Computed values

WVSSe$_{3}$ [P3m1, trigonal] (ε$_{biax}$ = +3% in the (0001) plane) was studied in DFT-r2SCAN, where its density of states within about 0.2 eV of the Fermi level equals 0.104 states/eV per atom, its spin polarisation near the Fermi level equals -6.43 % and its largest spin moment on one atom equals 1.144 μB.
Within DFT-PBEsol, TiNb$_{2}$TaC$_{3}$ [R3m, rhombohedral] is found to have a density of states within about 0.2 eV of the Fermi level of 0.517 states/eV per atom.
Within DFT-r2SCAN, CuAl [P4/mmm, tetragonal] is found to have a density of states within about 0.2 eV of the Fermi level of 0.291 states/eV per atom and a mean Fermi velocity of 9.143 10⁵ m/s.
NiPd [P4/nmm, tetragonal] was studied in DFT-PBE (remark: doubtful), where its density of states within about 0.2 eV of the Fermi level equals 1.335 states/eV per atom.
Within DFT (LDA), cubic RuSrO$_{3}$ (remark: not the ground state; doubtful) is found to have a density of states within about 0.2 eV of the Fermi level of 0.980 states/eV per atom, a spin polarisation near the Fermi level of 3.06 % and a largest spin moment on one atom of 0.138 μB. When RuSrO3 (Pnma) is measured, the ordered moment is 1.4 μB (for Ru, neutron powder diffraction).
NiAl [R-3m, rhombohedral] (ε$_{biax}$ = +4.5% in the (0001) plane) was studied in DFT-r2SCAN, where its density of states within about 0.2 eV of the Fermi level equals 0.360 states/eV per atom, its mean Fermi velocity equals 7.039 10⁵ m/s, its energy relative to the unstrained cell equals 40.87 meV/atom and its mean in-plane stress, positive in tension equals 11.08 GPa.
Al$_{3}$CuHf$_{2}$ [Cm, monoclinic] (ε$_{biax}$ = -2% in the (001) plane) was studied in DFT-PBE, where its density of states within about 0.2 eV of the Fermi level equals 0.376 states/eV per atom.
Al2NP [P-4m2] (+0.8% biaxial strain in the (110) plane) was studied in DFT-PBEsol (remark: doubtful), where its density of states within about 0.2 eV of the Fermi level equals 0.104 states/eV per atom.
Sn$_{2}$Au$_{3}$Cu$_{3}$ [Amm2, orthorhombic] was studied in r2SCAN+rVV10, where its density of states within about 0.2 eV of the Fermi level equals 0.251 states/eV per atom.
Within DFT-r2SCAN, PdCoRuSi$_{6}$ [Imm2, orthorhombic] is found to have a density of states within about 0.2 eV of the Fermi level of 0.194 states/eV per atom.
Within DFT-r2SCAN, SnCdSeTe [P4/mmm, tetragonal] is found to have a density of states within about 0.2 eV of the Fermi level of 0.184 states/eV per atom and a mean Fermi velocity of 7.118 10⁵ m/s.
NbRbF$_{3}$ [Pm-3m, cubic] (+2.4% uniaxial deformation along [110]) was studied in DFT-PBE, where its density of states within about 0.2 eV of the Fermi level equals 1.224 states/eV per atom, its energy relative to the unstrained cell equals -0.044 meV/atom and its uniaxial stress, positive in tension equals -0.047 GPa.
CoNi3Si4 [R3] (+2.25% shear strain between [0001] and [11-20]) was studied in DFT-PBE, where its density of states within about 0.2 eV of the Fermi level equals 0.307 states/eV per atom, its energy relative to the unstrained cell equals 1.399 meV/atom and its shear stress equals 1.686 GPa.
ordered Hf$_{0.5}$Ti$_{0.5}$Se$_{2}$ [P-3m1, trigonal] was studied in DFT (LDA), where its density of states within about 0.2 eV of the Fermi level equals 0.218 states/eV per atom.
CuPt [P-6m2, hexagonal] was studied in DFT-PBEsol, where its density of states within about 0.2 eV of the Fermi level equals 0.417 states/eV per atom and its mean Fermi velocity equals 7.539 10⁵ m/s.
Within DFT-PBEsol, RuAl$_{2}$BaO$_{6}$ [R32, rhombohedral] is found to have a density of states within about 0.2 eV of the Fermi level of 0.366 states/eV per atom.